Formula & Symmetry & Functional & Result & observed \\
\hline
Sc$_3$Si$_5$ & Fdd2 & r²SCAN & shortest Si–Si bond length 2.38 Å; minimum scandium–silicon bond distance d$_{min}$ 2.73 Å & - \\
BaCu$_2$(AsO$_4$)$_2$ & P2$_1$/c & r²SCAN & volume 14.0 A^3/atom & volume = 13.88 Å³/atom (diffraction) \\